Simulation summary

Formula & Space group & Theory & Remark & Formation energy per atom [eV/atom] & experiment \\
\hline
Ga3Al2N4Sb & R3m & HSE06 & - & -0.70 & - \\
SrMg2PtGa & I4mm & LDA & doubtful: it includes the strain energy of another functional's geometry & -0.56 & - \\
BaIr2BAs & I4mm & optB86b-vdW & - & -0.57 & - \\
V-Au compound VAu & #123 & PBEsol & - & 0.03 & - \\
gold gallium telluride (AuGa₅Te₈) & #111 & PBEsol+D3(BJ) & doubtful: it includes the strain energy of another functional's geometry & -0.18 & - \\
lanthanum copper germanide (LaCuGe) & #187 & HSE06 & doubtful: it includes the strain energy of another functional's geometry & -0.73 & - \\
TaSi₅Mo₂Ru₄ & #139 & r2SCAN+SOC & - & -0.44 & - \\
yttrium selenide (Y₂Se₃) & #15 & LDA & - & -1.92 & - \\
Y3IrNi2 & P4/mmm & HSE06 & - & -0.57 & - \\
Tl₃PO₄ & #173 & MACE-MPA-0 (machine-learned potential) & - & -1.68 & - \\
HfAuCl6 & P-1 & r2SCAN+D3(BJ) & - & -1.42 & - \\
magnesium gallium hafnium oxide (MgGa₂HfO₆) & #146 & r2SCAN+D3(BJ) & - & -2.76 & - \\
Ba-Ag-Au-Zn compound BaAgAu₂Zn & #119 & r2SCAN & - & -0.46 & - \\
Rb3LuCl6 & R-3 & r2SCAN+D4 & doubtful: it includes the strain energy of another functional's geometry & -2.46 & - \\
niobium vanadium boride (NbVB₂) & #26 & r2SCAN & - & -0.83 & - \\
Sc-Zr-Ni-Al compound ScZrNi₄Al₂ & #187 & BLYP & - & -0.68 & - \\
molybdenum lead oxide (MoPbO₄) & #198 & HSE06 & - & -1.77 & MoPbO4 (I41/a): formation enthalpy -1053 kJ/mol, or -1.819 eV/atom (298 K, Kubaschewski's thermochemical tables) \\
Ni-Cu-Al compound Ni₂CuAl & #123 & HSE06 & doubtful: it includes the strain energy of another functional's geometry & -0.40 & Ni2CuAl (alloy, Pm-3m): formation enthalpy -155.6 kJ/mol (high-temperature direct reaction calorimetry) \\
Sc6BiSbPS3 & C2 & LDA & - & -1.64 & - \\
titanium tantalum aluminum carbide (Ti₃Ta₃Al₂C₄) & #156 & HSE06 & doubtful: it includes the strain energy of another functional's geometry & -0.85 & - \\
ordered ZnSn₀.₅Si₀.₅As₀.₅P₁.₅ & #1 & r2SCAN & - & -0.31 & - \\
ordered Mg₀.₂Cd₀.₈Se₀.₄Te₀.₆ & #119 & SevenNet-0 (machine-learned potential) & - & -0.66 & - \\
magnesium cadmium zinc selenide (MgCd₃Zn₂Se₆) & #156 & PBEsol & - & -0.69 & - \\
CsNaPH & #156 & HSE06 & - & -0.37 & - \\